First-principles data

According to DFT-HSE06, a neutral O vacancy (next to 1 Hf and 2 Sn) in HfSnO4 [Cmmm] (under +3% of biaxial strain in the (001) plane ({001} on the underlying tetragonal axes), 24-atom cell) has a calculated maximum gap around the Fermi energy of 1.878 eV and a calculated E_gap (HOMO-LUMO) of 1.878 eV. Experimentally, the (10-10) surface of GaN (P63mc) has an electron affinity of 4.06 eV ((10-10) face, scanning tunnelling spectroscopy in vacuum). At the DFT-PBE level, a (101̄0)-oriented wurtzite GaN surface [P6₃mc] (11.0 Å thick film) shows a CBM depth below vacuum of 3.85 eV. According to LDA+U, the (001) surface of NiO [Fm-3m] (4.1 Å film) (remark: not the ground state) has a total magnetic moment per atom of 1.00 Bohr magnetons per atom. At the PBE+rVV10L level, a (110)-oriented cubic LuReNiAl surface [F4̄3m] (8.9 Å thick film) shows a density of states within about 0.2 eV of the Fermi energy of 1.038 states/eV per atom. According to HSE06@PBE, a (101)-oriented tetragonal KInTe₂ surface [I4/mcm] (8.5 Å thick film) has a calculated Eg of 2.06 eV. Experiment gives MoSeS (Janus 1H monolayer, P3m1) an optical gap of 1.75 eV (monolayer, 77 K, photoluminescence). At the DFT (LDA) level, a sheet of MoSeS [C2/m] (1 layer) shows a calculated Eg of 1.75 eV. Experimentally, SiO2 (phase not stated) has an electron affinity of 0.9 eV. According to PBE+D3(BJ), a (110)-oriented surface of orthorhombic tridymite (SiO₂) [C222₁] (4.4 Å thick film) has a CBM depth below vacuum of 3.01 eV. According to PW91, an Al-on-Ir substitution (Al_Ir) in monoclinic IrTe₂ [C2/m] (25% Al-doped, under +0.75% (112̄0) epitaxial strain) has a density of states within about 0.4 eV of the Fermi energy of 0.519 states/eV per atom.